First-principles data

With r²SCAN, we obtain for Pb2UO2(TeO3)3 (P2_1/c) a cell volume per atom of 16.3 Å3/atom. When Pb2UO2(TeO3)3 (P21/c) is measured, the volume is 15.95 Å³/atom (diffraction).
Calculations on Hf2C (R-3m) with r²SCAN yield a cell volume per atom of 16.3 Å3/atom.
Calculations on Y4Co3 (R-3m) with r²SCAN yield a cell volume per atom of 21.8 Å3/atom.
With r²SCAN, we obtain for LaRhIrSi2 (I-4m2) a cell volume per atom of 17.6 Å3/atom.